- InGaN2 [P3m1]: BLYP (remark: without LO-TO splitting) maximum zone-center phonon frequency (no LO-TO splitting) 592 cm-1
- Ca₄SeTe₃ [#115]: GGA-PBEsol (remark: without LO-TO splitting) maximum zone-center phonon frequency (no LO-TO splitting) 232 cm-1
- TiIrO3 [R3c]: PET-OMat-S (machine-learned potential) volume per atom 11.0 Å3/atom
- HfCdO₃ [#161]: GGA-PBE formation enthalpy -2.54 eV/atom
- cubic perovskite SnCsCl₃: DFT-LDA Poisson's ratio νH in the Hill approximation 0.351, aggregate compressional wave velocity VP 3.741 km s⁻¹, polycrystalline shear wave velocity 1.793 km s⁻¹, elastic-constant Debye temperature TD 189.5 K
- Ga3AlO6 [R3], +4.5% biaxial strain in the (0001) plane, other dimensions held: GGA-PBE average distance from each atom to its closest neighbor 1.994 angstrom, minimum distance from Al to its nearest neighbors 1.966 angstrom, first-shell Al bond distance (max.) 2.038 angstrom
- W2MoN3 [R3]: PET-MAD-S 1.6 (machine-learned potential) compression modulus 251 GPa
- C15 V₂Ta [#227], +1% strain applied along the [001] axis: r²SCAN+D3(BJ)+SOC volume per atom 14.7 Å3/atom [experiment: unstrained V2Ta (Fd-3m): volume = 15.29 Å³/atom (diffraction)]
- CuLiS [#111]: r²SCAN compression modulus 71 GPa
- GaSc₅YN₇ [#8]: r²SCAN computed band-gap energy 0.69 eV
- MoP [#187]: vdW-DF-C09 DOS near EF (about ±0.2 eV) 0.384 states/eV per atom, Fermi velocity averaged over the Fermi surface 6.293 10⁵ m/s
- AlCsO₂ [#227]: WC computed band-gap energy 4.37 eV